At the PBE level, La2ScAlO6 (P4/mmm, tetragonal) (remark: doubtful: it includes the strain energy of another functional's geometry) shows a formation energy of -3.28 eV/atom.

At the PBEsol level, IrCo3GeSi3 (R3, rhombohedral) shows a formation energy of -0.59 eV/atom.

According to PBEsol, ordered In0.5Ga0.5As0.5Sb0.5 (Pm, monoclinic) has a volume of 28.4 Å³/atom.

At the WC level, a nanosheet of ordered Sn3Mg0.5Zn0.5O4 shows a hole mass (harmonic mean over directions) of 5.697 m_e.

According to GFN1-xTB (tight binding), ordered Ga0.5Al0.5P (P-4m2, tetragonal) (+1.5% biaxial strain in the (001) plane) has an energy relative to the unstrained cell of 2.896 meV/atom and a mean in-plane stress, positive in tension of 1.416 GPa.

At the PET-OMat-S (machine-learned potential) level, BiCrO3 (R32) (-3% uniaxial strain along [0001]) shows a volume of 13.3 Å³/atom. Experiment gives unstrained BiCrO3 (C2/c) a volume of 11.78 Å³/atom (7 K, diffraction).

According to PBEsol, YCuOS (Pmm2) has a volume of 16.6 Å³/atom.

According to rev-vdW-DF2, ordered PdTe0.5Se1.5 (Pc, monoclinic) (-4.5% biaxial strain in the (001) plane, other dimensions held) has a density of states within about 0.4 eV of the Fermi level of 0.536 states/eV per atom, an energy relative to the unstrained cell of 53.41 meV/atom and a mean in-plane stress, positive in tension of -10.25 GPa.